DFT results

| Crystal | Symmetry | Case | Functional | Remark | Result | lab value |
|---|---|---|---|---|---|---|
| NbHfS4 | P2/m, No. 10 | at 1 GPa | LDA | - | V/N 18.6 Å3/atom | - |
| Mn2ZrTiO6 | R3 | - | PBEsol | not the ground state; doubtful | average distance from the Mn site to its 3 nearest neighbors 2.063 angstrom | - |
| Ba2ZnN2 | I4/mmm, No. 139 | -1% biaxial strain in the (100) plane | MACE-MPA-0 (machine-learned potential) | - | strain energy per atom 1.588 meV atom⁻¹; direction-averaged in-plane stress σip (positive for tension) -1.124 GPa | - |
| SnGe | F222 | -2.4% biaxial strain in the (100) plane | PET-MAD-S 1.6 (machine-learned potential) | - | strain energy per atom 9.846 meV atom⁻¹; direction-averaged in-plane stress σip (positive for tension) -2.847 GPa | - |
| scheelite SrWO4 | I4_1/a, No. 88 | -4.5% biaxial strain in the (001) plane | r2SCAN | - | cell parameter a 5.201 angstrom; unit-cell edge length c 12.45 angstrom; crystal density 6.618 g/cm³; mean nearest-neighbour (NN) spacing 1.906 angstrom; shortest center-to-vertex distance in the W coordination polyhedron 1.788 angstrom; distance from tungsten to the furthest atom in its first coordination sphere 1.788 angstrom | unstrained SrWO4 (scheelite type, I41/a): a = 5.4, c = 11.91 Å; unstrained SrWO4 (scheelite, I41/a): density = 6.354 g/cm³ |
| Ta2Se3S | - | sheet | HSE03 | doubtful: this k-mesh is coarse for a metal | WF 5.68 eV | - |
| BaPbTi2O6 | I4mm | +0.8% biaxial strain in the (001) plane | PBEsol | doubtful | electron effective mass m* 0.67 m₀ | - |
| K4Cl3Br | R-3m, No. 166 | - | r2SCAN | - | single-crystal elastic constant C13 14.13 GPa; single-crystal elastic constant C33 26.38 GPa; single-crystal elastic constant C44 14.87 GPa | - |
| zinc-blende PbTe | F-43m | - | PET-MAD-S 1.6 (machine-learned potential) | - | ΔEf -0.26 eV atom⁻¹ | PbTe (Fm-3m): formation enthalpy = -70.6 kJ/mol, or -0.366 eV per atom (at 298 K) |
| In2GaAl3P6 | P3m1 | - | PET-OMat-S (machine-learned potential) | - | ΔEf -0.43 eV atom⁻¹ | - |
| stannite-type Cu2ZnGeTe4 | - | +1.5% uniaxial strain along [001] | PET-OMat-S (machine-learned potential) | - | lowest zone-center optical phonon frequency (negative if imaginary) 51.34 1/cm | - |
| LaFe2GaSn2 | P21/m | - | PBE | - | V/N 19.8 Å3/atom | - |